When ZnO (P63mc) is measured, the band gap is 3.2 eV (wurtzite). With PBE, we obtain for zincite (ZnO) a calculated band gap of 0.79 eV.
With HSE06@PBE, we obtain for the (11-20) surface of CdPbSTe (space group R3m) (4.2 Å film) a calculated band gap of 2.38 eV.
Calculations on tetragonal ScAlN2(110) (space group P4/mmm) (12.9 Å film) with LDA (VWN) yield a calculated band gap of 1.12 eV.
With PBEsol, we obtain for monoclinic In3Al2P3As2 (space group Cm) a calculated band gap of 0.91 eV.
Measurements on FeAsS (P21/c) find a band gap of 0.78 eV. With HSE06, we obtain for monoclinic FeAsS (space group P21/c) a calculated band gap of 1.43 eV.
Measurements on bulk LiCl (rock salt, Fm-3m) find a band gap of 9.4 eV (mostly low-temperature values). Calculations on wurtzite LiCl(10-10) (13.6 Å film) with PBE yield a calculated band gap of 5.76 eV.
As measured, GaSe (P63/mmc) has a band gap of 3.0 eV (film, doped, 2 layers, 77 K, scanning tunnelling spectroscopy). With LDA, we obtain for a 2D form of β-GaSe (2 layers) a calculated band gap of 1.56 eV.
In the lab, GeSe (Pnma) shows a band gap of 1.26 eV (nanostructure, 4 layers, diffuse reflectance). With PBE0@PBE, we obtain for a 2D form of α-GeSe (space group Pnma) (2 layers) a calculated band gap of 2.13 eV.